Simulation summary

formula, space group, case, method, remark, result, experimental value
ZrIr2Zn, Fm-3m, -, LDA, -, formation enthalpy -0.64 eV per atom, -
Ba, Im-3m, -, PET-OMAD-S (machine-learned potential), -, Voigt–Reuss–Hill shear modulus 5.19 GPa; isotropic Young's modulus in the Voigt–Reuss–Hill (VRH) scheme 12.37 GPa; elastic constant C11 12.83 GPa; elastic constant C12 3.64 GPa; elastic constant C44 5.62 GPa; Poisson's ratio (Voigt–Reuss–Hill average) 0.192, "shear modulus 5 GPa, Young's modulus 12.85 GPa (bcc (A2), 298 K), C11 12.6 GPa (single crystal), C12 8 GPa (single crystal), C44 9.5 GPa (300 K, inelastic neutron scattering), Poisson's ratio 0.28 (bcc)"
VMoN2 (vanadium molybdenum nitride), "Imm2, orthorhombic", -, PBEsol, -, lowest Γ-point phonon frequency excluding acoustic modes (imaginary reported as negative) 272.9 1/cm; EPC constant λ 0.358; conduction-electron mean free path at 300 K 7.773 nm, -
ordered In0.75Ga0.25N, "R-3m, rhombohedral", -, LAK, -, calculated Eg (direct) 0.944 eV, -
NbSiAs, "P4/nmm, tetragonal", biaxially strained by +1% in the (001) plane, PBE, -, mean atomic volume 16.6 Å^3/atom, unstrained NbSiAs (P4/nmm): volume 16.04 Å³/atom (diffraction)
CaC2-type yttrium dicarbide, -, -, r2SCAN+SOC, -, DOS near EF (about ±0.2 eV) 0.246 states/eV per atom; average vF 9.609 10⁵ m/s, -
YInN2 (yttrium indium nitride), "P3m1, trigonal", -, LDA, -, electron effective mass 0.12 m₀, -
SrGaSiH, P3m1, +3.6% biaxial strain in the (0001) plane, PBE+D3(BJ), -, mean atomic volume 19.2 Å^3/atom, unstrained SrGaSiH (P3m1): volume 19.00 Å³/atom (diffraction)
L12 PtCu3, -, under 4.5 GPa, PBEsol, without LO-TO splitting, highest optical phonon frequency at Γ 253 1/cm, -
Nb2CGa, P63/mmc, on the lattice of Nb2CP, PBE, -, DOS near EF (about ±0.2 eV) 0.351 states/eV per atom, -
Al3P2Sb, "I-4m2, tetragonal", at the lattice parameters of Ga3P2Sb, PBE, doubtful, electron effective mass 0.36 m₀, -
antiperovskite Sc3AlC, Pm-3m, -, rev-vdW-DF2, -, mean atomic volume 18.1 Å^3/atom, -